- TlBiSSe in P4/mmm: GGA-PBE formation energy -0.2 eV per atom
- trigonal Te in P3₁21: r2SCAN+SOC computed band gap 0.1 eV; vs measured: band gap = 0.33 eV